Calculated properties

We ran DFT-HSE06 on cubic RhF3 (space group Fd-3m, cubic) and found that its theoretical maximum bandgap in the neighbourhood of the Fermi energy is 3.089 eV and its theoretical occupied-unoccupied gap is 3.089 eV.
When the V_O^{0} defect (site 4 of 5) in monoclinic OsBa2HO6 (space group Cm, monoclinic) (simulation box of 30 atoms) is calculated with DFT-HSE06 (remark: not the ground state; doubtful), the theoretical maximum bandgap in the neighbourhood of the Fermi energy is 1.240 eV.
We ran DFT-HSE06 on the Sb_Ti defect in n = 2 Ruddlesden–Popper Ti2Sr3O7 (sublattice concentration 1/8) (remark: doubtful: the run may have ended in a false, metastable or unconverged electronic or spin state) and found that its theoretical maximum bandgap in the neighbourhood of the Fermi energy is 3.350 eV, its total spin moment m_s of the cell is 0.000 μ_B and its maximum local spin moment is 0.000 μ_B. As measured, undoped Ti2Sr3O7 (layered perovskite, I4/mmm) has a band gap of 3.2 eV.
We ran DFT-HSE06 on the O_N defect (site 2 of 5) in orthorhombic ordered Sc0.875In0.125N (space group Pmmm, orthorhombic) (sublattice concentration 1/16) and found that its theoretical maximum bandgap in the neighbourhood of the Fermi energy is 1.277 eV and its theoretical occupied-unoccupied gap is 0.000 eV.
When ZrGe2Si3N8 (space group Imm2) is calculated with DFT-HSE06, the theoretical maximum bandgap in the neighbourhood of the Fermi energy is 3.178 eV and the theoretical occupied-unoccupied gap is 3.178 eV.
We ran DFT-HSE06 on monoclinic SnPb4Se4Te (space group Cm, monoclinic) and found that its theoretical maximum bandgap in the neighbourhood of the Fermi energy is 0.690 eV and its theoretical occupied-unoccupied gap is 0.690 eV. As measured, SnPb4Se4Te (alloy, Fm-3m) has a band gap of 0.14 eV (300 K, handbook value).
When the S_O defect (site 7 of 9) in trigonal Lu3YLa2O9 (space group P3m1, trigonal) (11.1% S substitution) is calculated with DFT-HSE06, the theoretical maximum bandgap in the neighbourhood of the Fermi energy is 4.024 eV and the theoretical occupied-unoccupied gap is 4.024 eV.
When In2Ga2Al3N7 (space group Cm) is calculated with TASK, the theoretical maximum bandgap in the neighbourhood of the Fermi energy is 2.391 eV and the theoretical occupied-unoccupied gap is 2.391 eV.
When Ni substituting for Co (site 1 of 2) in Co3C2Se2O10 (space group C2/m) (1 in 6) is calculated with PBEsol0, the theoretical maximum bandgap in the neighbourhood of the Fermi energy is 4.155 eV, the theoretical occupied-unoccupied gap is 4.155 eV, the total spin moment m_s of the cell is 17 μ_B and the maximum local spin moment is 2.699 μ_B.
When the P_S defect in tetragonal ordered Mg0.25Hg0.25Zn0.5S (space group I-42m, tetragonal) (sublattice concentration 1/16) is calculated with r²SCAN+D3(BJ), the theoretical maximum bandgap in the neighbourhood of the Fermi energy is 1.764 eV and the theoretical occupied-unoccupied gap is 0.000 eV.
When the V_Se^{0} defect in rhombohedral ordered Mg0.5Cd0.5S0.75Se0.25 (space group R3m, rhombohedral) (simulation box of 32 atoms) is calculated with AK13, the theoretical maximum bandgap in the neighbourhood of the Fermi energy is 1.890 eV and the theoretical occupied-unoccupied gap is 1.890 eV.
We ran r²SCAN+D3(BJ) on rhombohedral Al3Ga4As6Sb (space group R3m, rhombohedral) and found that its theoretical maximum bandgap in the neighbourhood of the Fermi energy is 0.359 eV and its theoretical occupied-unoccupied gap is 0.359 eV.
When the Mg_Al defect (site 2 of 2) in tetragonal Al2SrTe4 (space group P4/nbm, tetragonal) (sublattice concentration 1/8) is calculated with DFT-HSE06, the theoretical maximum bandgap in the neighbourhood of the Fermi energy is 2.348 eV and the theoretical occupied-unoccupied gap is 0.000 eV.
When the V_In^{0} defect (site 2 of 2) in tetragonal ordered In0.375Ga0.625Sb (space group P-4m2, tetragonal) (simulation box of 32 atoms) is calculated with DFT-HSE06, the theoretical maximum bandgap in the neighbourhood of the Fermi energy is 0.220 eV and the theoretical occupied-unoccupied gap is 0.000 eV.
When the V_Cs^{0} defect in tetragonal CsBC4N4 (space group I41/a, tetragonal) (simulation box of 40 atoms) is calculated with DFT-HSE06, the theoretical maximum bandgap in the neighbourhood of the Fermi energy is 7.298 eV, the total spin moment m_s of the cell is 1 μ_B and the maximum local spin moment is 0.034 μ_B.
When the Os_Fe defect in cubic SnFeNbLi (space group F-43m, cubic) (sublattice concentration 1/8) is calculated with mTASK, the theoretical maximum bandgap in the neighbourhood of the Fermi energy is 0.928 eV and the theoretical occupied-unoccupied gap is 0.928 eV.